Calculated properties

PBEsol gives Cu4ZnAl (space group C2/m) a density of states within about 0.2 eV of the Fermi level of 0.273 states/eV per atom, a shear modulus (Hill average) of 43.59 GPa, a Young's modulus (Hill average) of 118.9 GPa, a Poisson's ratio (Hill average) of 0.364, a longitudinal speed of sound in a polycrystal of 5.078 km/s and a transverse speed of sound in a polycrystal of 2.345 km/s.

HSE06 predicts that In2AlAsSb2 (space group P3m1) has a calculated band gap of 0.2 eV.

OFR2 gives NbRuP (space group F-43m) a calculated smallest direct gap of 1.663 eV.

PBEsol+D3(BJ) predicts that LaCuO2 (space group P63/mmc) has a volume of 17 Å³ per atom. As measured, LaCuO2 (R-3m) has a volume of 18.10 Å³/atom (diffraction).

PBEsol gives In2PbBr2I2 (space group C2/m) (+1.6% equibiaxial strain in (100)) (remark: without LO-TO splitting) a highest zone-center phonon of 113 cm⁻¹.

r²SCAN predicts that Pb5Se3Te2 (space group R3m) has a density of 6.179 g/cm³, a mean distance to the nearest neighbour of 2.920 Å, a lattice constant a of 4.279 Å, a lattice constant c of 77.68 Å and a mean distance from the Pb site to its 4 nearest neighbours of 3.097 Å.

PET-OMat-S (machine-learned potential) gives MoAlB4 (space group P6/mmm) (-0.8% axial strain in the [1-100] direction) an energy relative to the unstrained cell of 0.912 meV/atom and a uniaxial stress, positive in tension of -4.396 GPa.

HSE06 predicts that InB3P2Sb2 (space group C2) has a calculated band gap of 0.6 eV.

r2SCAN+SOC predicts that LaCuGa (space group Imm2) has a density of states within about 0.4 eV of the Fermi level of 0.531 states/eV per atom.

PBEsol predicts that Na2MgI4 (space group I4/mmm) has an electron effective mass of 0.49 electron masses.

SevenNet-l3i5 (machine-learned potential) predicts that Hf4CoAg (space group P4/mmm) has a volume of 19 Å³ per atom.

DD-RSH-CAM gives BaAl2O4 (space group Ama2) (+2% equibiaxial strain in (001), other strain components zero) a calculated band gap of 7.7 eV. Experiment gives BaAl2O4 (P63) an optical gap of 6.5 eV (roughly, at 10 K, by ultraviolet excitation spectroscopy, on a powder).

r²SCAN predicts that BaO3 (space group Aea2) has a lowest optical phonon at the zone centre (negative if imaginary) of 43.64 cm⁻¹, a mean electronic relative permittivity of 2.981 and a long-wavelength refractive index (mean over directions) of 1.726.

HSE06 gives Mg2CdHgS3Se (space group Pm) a lowest optical phonon at the zone centre (negative if imaginary) of 32.21 cm⁻¹.

CAM-B3LYP predicts that Mg2BrI3 (space group Pm) has a calculated band gap of 7.3 eV.

r²SCAN gives stannite-type Cu2HgSiTe4 (+0.8% axial strain in the [100] direction) a lattice constant c of 11.80 Å, a density of 6.405 g/cm³, a mean distance to the nearest neighbour of 2.598 Å, a shortest distance from Cu to its first shell of neighbours of 2.573 Å, a longest distance from Cu to its first shell of neighbours of 2.575 Å and a mean transverse strain of -0.285 %. In the lab, unstrained Cu2HgSiTe4 (stannite, I-42m) shows a = 6.092, c = 11.831 Å (300 K). In the lab, unstrained Cu2HgSiTe4 (tetragonal, I-42m) shows a density of 6.5416 g/cm³ (calculated from X-ray cell).

SCAN gives NbIr3 (space group P63/mmc) a density of states within about 0.2 eV of the Fermi level of 0.293 states/eV per atom.

SG4 gives Hf7Ir (space group I4/mmm) a formation energy of -0.1 eV per atom.

HSE06 gives Rb2SCl4IBr (space group I4mm) a calculated band gap of 2.2 eV.

HSE06+BSE predicts that Rb3SeO4H (space group P-43m) (on the lattice of Cs3SeO4H) has a binding energy of the lowest direct exciton of 2.082 eV and an energy of the lowest bright exciton of 3.302 eV.

PET-OMAD-S (machine-learned potential) predicts that rock salt BaTe has a longitudinal speed of sound in a polycrystal of 3.114 km/s, a transverse speed of sound in a polycrystal of 1.728 km/s and an elastic Debye temperature of 165.0 K.

HSE06 gives MgCd4SeTe4 (space group R3m) a calculated smallest direct gap of 1.356 eV.

PBEsol gives ZnPdCuSn (space group I-4m2) an elastic Debye temperature of 258.2 K.

SG4 gives Sr2CaGeO (space group P4/mmm) a highest zone-centre vibration of the computed cell of 375.2 cm⁻¹.